First-principles data

crystal & case & method & calculated minimum direct band gap [eV] & measured \\
\hline
rutile GeO2 & under biaxial strain of +1.5% in the (001) plane & GW (G0W0 from PBE) & 2.903 & unstrained GeO2 (rutile, P42/mnm): band gap 4.68 eV (10 K, optical absorption) \\